[r²SCAN+rVV10] NiHfCl6 (P-31c), (0001) surface: valence band maximum below the vacuum level = 7.78 eV
[DFT-r2SCAN] BaSmCuS₃ (130) surface (Cmcm, No. 63) (remark: 4f levels left out): valence band maximum below the vacuum level = 4.01 eV
[DFT-r2SCAN] CaV₂O₆ (201̄) surface (C2/m, No. 12): valence band maximum below the vacuum level = 8.55 eV
[DFT-r2SCAN] K₃NO₄ (011) surface (Pnma, No. 62): valence band maximum below the vacuum level = 3.07 eV
[DFT-r2SCAN] beta-CaSiO₃ (001) surface (P1̄, No. 2): valence band maximum below the vacuum level = 6.09 eV
[DFT-r2SCAN] Sr₃Bi₅O₁₂ (110) surface (Ia3̄d, No. 230): valence band maximum below the vacuum level = 4.44 eV
[DFT-r2SCAN] Zn₂SnS₄ (101) surface (I4̄2m, No. 121): valence band maximum below the vacuum level = 6.60 eV
[DFT-r2SCAN] RhNbO₄ (100) surface (I4₁md, No. 109): valence band maximum below the vacuum level = 6.29 eV
[DFT-r2SCAN] Ag₂HgSiSe₄ (001) surface (I4̄2m, No. 121): valence band maximum below the vacuum level = 5.08 eV
[DFT-r2SCAN] BiInO3 (Pna21), (110) surface: valence band maximum below the vacuum level = 5.64 eV
[r²SCAN+rVV10] CdPo (110) surface (F4̄3m, No. 216): valence band maximum below the vacuum level = 5.05 eV
[DFT-r2SCAN] SrAlSiN₃ (010) surface (Cc, No. 9): valence band maximum below the vacuum level = 3.23 eV
[r²SCAN+rVV10] SnSe (110) surface (I4mm, No. 107): valence band maximum below the vacuum level = 4.18 eV; vs experimental value: SnSe (orthorhombic (GeS-type, Pnma)): ionisation energy 4.92 eV ((100) face, XPS secondary cut-off)
[r²SCAN+rVV10] PbLa₂S₄ (100) surface (I4̄2d, No. 122): valence band maximum below the vacuum level = 5.03 eV
[r²SCAN+rVV10] Ag2CrO4 (Pnma), (001) surface, no spin: valence band maximum below the vacuum level = 6.30 eV
[r²SCAN+rVV10] TiGeO3 (R-3), (0001) surface: valence band maximum below the vacuum level = 5.63 eV